Calculated properties

## Ge3Si [P21/m], (100) surface, 13.7 Å film, hydrogen-capped
r2SCAN results
ionisation energy: 4.47 eV

## In2S3 [Cmc21, no. 36], nanosheet, 2-layer
HSEsol results
ionisation energy: 7.31 eV

## SrCuSF [P4/nmm], (100) surface, 13.6 Å film
HSE06 results
ionisation energy: 4.44 eV

## BaCoO8Te2 [C2/m, no. 12], (100) surface plane, film thickness 8.4 Å
r2SCAN results
ionisation energy: 6.10 eV

## LiNaSe2Zn [C2/m, no. 12], (110) surface plane, film thickness 11.4 Å
HSE06 results
ionisation energy: 5.71 eV

## N2O6Pd [P21/c, no. 14], nanosheet, layer number N = 1
r2SCAN+rVV10 results
ionisation energy: 7.27 eV

## Bi4S2Sb2Te7 [P1, no. 1], nanosheet, 2-layer
r2SCAN+D3(BJ) results
remark: doubtful
ionisation energy: 5.49 eV

## Br2SeSr2 [R-3m, no. 166], nanosheet, 3-layer
PBEsol+D3(BJ)+SOC results
ionisation energy: 6.56 eV

## CaGeMg [P4/nmm, no. 129], (001) surface plane, film thickness 14.6 Å
LDA results
ionisation energy: 2.35 eV

## GeS [P63mc, no. 186], nanosheet, layer number N = 1
rVV10 results
remark: doubtful
ionisation energy: 6.70 eV
lab value: GeS (orthorhombic layered, Pnma): ionisation energy = 5.74 eV (XPS)

## Al2As2InN [P3m1, no. 156], (11-20) surface plane, film thickness 7.7 Å
r2SCAN+rVV10 results
ionisation energy: 5.56 eV

## Bi2Cs2Pd [Cmcm, no. 63], (010) surface plane, film thickness 22.7 Å
HSE12 results
ionisation energy: 2.69 eV

## ordered In0.8Ga0.2As0.8Sb0.2 [Cm, no. 8], (010) surface plane, film thickness 6.5 Å
r2SCAN+D3(BJ)-ATM results
ionisation energy: 5.05 eV

## CdPb2Te3 [Immm, no. 71], (001) surface plane, film thickness 19.9 Å
HSE06 results
ionisation energy: 4.71 eV

## Sc2Ga3AlN6 [Cmmm], (010) surface, 12.8 Å film
r2SCAN+rVV10 results
ionisation energy: 3.96 eV

## Bi3O6Sc [P21/c, no. 14], (010) surface plane, film thickness 6.2 Å
HSE12s results
ionisation energy: 6.23 eV

## CdHg2S2Se [Cmc21, no. 36], (010) surface plane, film thickness 7.3 Å
HSE06 results
ionisation energy: 6.13 eV

## Ba4GeBr4 [C2/m], (010) surface, 9.5 Å film
HSE06 results
ionisation energy: 2.61 eV

## Cl3FK2V [Immm, no. 71], (010) surface plane, film thickness 12.2 Å
LDA+U results
remark: not the ground state
ionisation energy: 3.66 eV

## Ir2S3 [Pbcn], (010) surface, 9.0 Å film
HSE06 results
ionisation energy: 5.79 eV

## Nb2O6Sc [P21/c, no. 14], (001) surface plane, film thickness 11.3 Å
HSE06 results
ionisation energy: 5.52 eV

## In3Ga2As5 [C2], (100) surface, 14.0 Å film
r2SCAN results
ionisation energy: 4.68 eV

## Ge2O6V [C2/c, no. 15], (001) surface plane, film thickness 5.2 Å
HSE12s results
remark: doubtful: this k-mesh is coarse for a metal
ionisation energy: 6.21 eV

## CdPb3S2Se2 [R-3m, no. 166], (11-20) surface plane, film thickness 10.4 Å
SCAN+rVV10 results
ionisation energy: 4.97 eV